DFT results

zinc-blende gallium monoarsenide, neutral vacant As site, 32-atom cell / PBEsol / average outward displacement of the defect's nearest neighbors -0.261 Å / largest displacement of a host atom 0.261 Å
ordered LiGa₀.₅Al₀.₅O₂ in C2/m / SevenNet-0 (machine-learned potential) / lowest Γ-point phonon frequency excluding acoustic modes (imaginary reported as negative) 197.7 cm⁻¹
MnHgTe2 in R3m, (11-20) surface, 6.8 Å film / PBEsol (remark: not the ground state) / average nearest-neighbour interatomic distance 2.679 Å / film thickness t from the outermost nuclear positions 5.043 Å / shortest interatomic distance 2.635 Å
PdNiSi in P31m, Zn substituting for Si (next to 6 Ni and 3 Pd), 1 in 9 / PBEsol / substitution energy E_sub 2.02 eV
ordered Na₀.₅Li₀.₅AlO₂ in Pc, Mg-on-Li substitution, 1 in 4 / rSCAN (remark: doubtful: it includes the strain energy of another functional's geometry) / substitution energy E_sub 1.83 eV
Sb₃As in R3̄m, neutral vacant Sb site, under +1.5% of biaxial strain in the (0001) plane, 32-atom cell / PBE / computed ε(lowest unoccupied) − ε(highest occupied) 0.000 eV
hexagonal close-packed elemental ruthenium / r2SCAN / cell volume per atom 13.5 Å³ per atom [expt.: volume 13.55 Å³/atom (diffraction)]
MgFeF₄ in Cmmm, (100) facet, 6.7 Å film / HSEsol / net magnetization 0.67 μ_B/atom